First-principles data

orthorhombic lithium cyanide(010) slab (Pnma) | r²SCAN | surface energy σ: 0.17 J m-2
monoclinic Ca5 P8(131) slab (C2/m) | r²SCAN | valence band maximum below the vacuum level: 4.37 eV
tetragonal I8 In2 Sr1(105) slab (I422) | r²SCAN+rVV10 | surface energy σ: 0.09 J m-2
gamma-Na2Ti3Cl8 | r²SCAN+rVV10 | rigidity modulus: 16 GPa | E: 40 GPa
rhombohedral Co1 Ni3 (R-3m) | r²SCAN | B_0: 223 GPa
orthorhombic As1 Bi1 Mn2 O6 (Pnma) | r²SCAN+U | volumetric mass density: 5.82 g/cc | E_compound − E_competing phases: 4 meV per atom
tetragonal In1 Re1 Zr2 (P4/mmm) | r²SCAN | mean atomic volume: 20.0 Å3/atom
orthorhombic pyrophosphoryl fluoride (Cmcm) | HSE06+D3 | mean atomic volume: 15.3 Å3/atom
tetragonal Cu2 Mo1 Se4 (I-42m) | the RPA on a reaction (on r²SCAN's orbitals, with some energies from r²SCAN) (remark: from its rivals) | RPA average voltage vs. Li down to 0.05 V: 1.67 V
HfTaC2 (R-3m), compare: mixture | RPBE | GGA-RPBE atomic volume: 12.00 Å3/atom | ΔE_f (RPBE): -0.753 eV per atom
orthorhombic Co2 Si3(012) slab (Pcca), no spin | r²SCAN | surface energy σ: 1.14 J m-2
YCrTeO6 (P-31c) | r²SCAN | mean atomic volume: 12.3 Å3/atom
rhombohedral Ga2 Li6 Mg1(11-20) slab (R-3m) | r²SCAN | vacuum work function: 2.88 eV
hexagonal Co2 Ga3 Ti3 (P-62m) | r²SCAN | maximum atomic magnetic moment μ_max: 0.90 Bohr magnetons | saturation magnetization: 0.00 T | abs((N_↑ − N_↓)/(N_↑ + N_↓)) at E_F: 0.00 % | energetic preference for ferromagnetism over the lowest-lying alternative ordering: -31 meV per magnetic atom
tetragonal Ti1 W7(111) slab (P4/mmm) | r²SCAN | surface energy σ: 3.81 J m-2
2H-YCuO2 | derived from the RPA on the volume (on r²SCAN's orbitals) | mass density ρ within the random phase approximation (RPA): 4.983 g/cc
orthorhombic dicobalt arsenide (Amm2) | r²SCAN | net spin moment: 0.00 μ_B/atom
tetragonal Nb1 Sc1 Si1 (P4/nmm) | r²SCAN | mean atomic volume: 18.6 Å3/atom
rhombohedral Ca3 Nb1 O6(21-31) slab (R-3) | r²SCAN | surface energy σ: 0.58 J m-2
tetragonal strontium copper tellurate (I4/mmm) | HSE | theoretical bandgap: 3.34 eV
cubic Ba2 Co1 O6 Re1 (Fm-3m) | r²SCAN+U | ΔE_f: -2.43 eV per atom
Ga2Si2O7 (C2/c) | HSE | theoretical E_g (direct): 5.98 eV | theoretical energy gap including spin-orbit interaction: 5.98 eV
tetragonal Ag1 Al1 S4 Zn2 (I-42m) | GW (G0W0 from HSE06) | theoretical bandgap: 3.66 eV
orthorhombic Cu1 Pt1 Y1 (Pnma) | the RPA on the bulk modulus (on r²SCAN's orbitals) | RPA bulk modulus: 112 GPa
cubic H7 Sc4 (P-43m) | r²SCAN | first-stage gravimetric H2 release capacity: 3.78 %
hexagonal Mn2 Ti1(10-11) slab (P63/mmc) | r²SCAN | surface energy σ: 2.44 J m-2
full-Heusler Co2TiGe | PBEsol+DMFT at 600 K with a fixed double counting, paramagnetic | energy gap from paramagnetic DMFT: 0.0 eV | correlation-induced mass enhancement calculated with DMFT: 1.92 | Sommerfeld parameter γ per f.u. in dynamical mean-field theory (DMFT): 25.4 mJ/(mol K²) | maximum DMFT instantaneous local moment √⟨m_z²⟩: 1.57 Bohr magnetons | largest persistent on-site moment along one axis in the paramagnetic DMFT solution: 0.50 Bohr magnetons
orthorhombic Cu2 O5 V1 (Pnnm) | r²SCAN+U | spin-spiral energy gain over the lowest collinear state: 0.0 meV per magnetic atom | canting angle from collinear alignment of the spin spiral's closest spins that rotate relative to each other: 0.00 ° | twist rate of the spin spiral: 0 ° per nm
ZrS3 (P21/m) | rev-vdW-DF2 | ΔE_f: -1.33 eV per atom; vs expt.: formation enthalpy = -619.8 kJ/mol (powder, assessed value from Chemical Thermodynamics of Zirconium)
rhombohedral Al4 Cd1 P4 Se1 (R3m) | r²SCAN | volumetric mass density: 3.22 g/cc | E_compound − E_competing phases: 32 meV per atom | atomization energy per atom: 3.87 eV per atom
CaV3O5 (P21/m) | r²SCAN+U | maximum atomic magnetic moment μ_max: 2.00 Bohr magnetons | saturation magnetization: 0.00 T | energetic preference for ferromagnetism over the lowest-lying alternative ordering: -109 meV per magnetic atom
MnPt (P4/mmm), double counting: fixed, kelvin: 600 | r²SCAN+DMFT at 600 K with a fixed double counting | share of the density of states projected onto magnetic ions at the poorer gap edge in dynamical mean-field theory (0 if there is no gap or a wide band sets it): 0.00 %